DFT results

Compound & Space group & Case & Method & Remark & Result & experiment \\
\hline
O8SnZr3 & I-42m, no. 121 & - & PBEsol & - & mean atomic volume 11.3 A^3/atom & - \\
CoMn & R-3m & +2.4% shear strain between [11-20] and [0001] & LDA (VWN) & - & DOS within ~0.2 eV of E_F 1.668 states/eV per atom; ⟨v_F⟩ 3.222 10⁵ m/s & - \\
ordered Hf0.5Ti0.5O2 & P-42_1m, no. 113 & - & PBE & - & a 4.763 angstrom; c-axis lattice parameter 6.214 angstrom; density 6.840 g/cm³; average distance from each atom to its closest neighbor 1.985 angstrom; shortest Ti–X distance (X in the first shell) 1.946 angstrom; longest Ti bond length in the first coordination shell 2.036 angstrom & Hf0.5Ti0.5O2 (Pbcn): density 7.21 g/cm³ \\
BGeLiO4 & I-4, no. 82 & +2.4% (001) biaxial strain & r2SCAN+D3(BJ) & - & mean atomic volume 10.1 A^3/atom & unstrained BGeLiO4 (I-4): volume 9.99 Å³/atom (diffraction) \\
SeTeW & - & nanosheet, strained +1.5% along both in-plane axes & MACE-MPA-0 (machine-learned potential) & without LO-TO splitting & highest optical phonon frequency at Γ 257 cm^-1 & - \\
ordered Sc0.625Al0.375N & R-3m, no. 166 & 12 GPa & PBEsol & doubtful: the gap is so narrow that the bands may be inverted & hole eff. mass (directional harmonic avg.) 0.435 m_0 & - \\
Mo2S8WZr & Pmm2, no. 25 & ε_[100] = -1%, uniaxial & PBE+D3(BJ) & - & longest S bond length in the first coordination shell 2.557 angstrom; avg. transverse strain ε_T 0.181 % & - \\
As4Ga3In2N & R3m, no. 160 & - & PET-MAD-S 1.6 (machine-learned potential) & - & compression modulus 69 GPa & - \\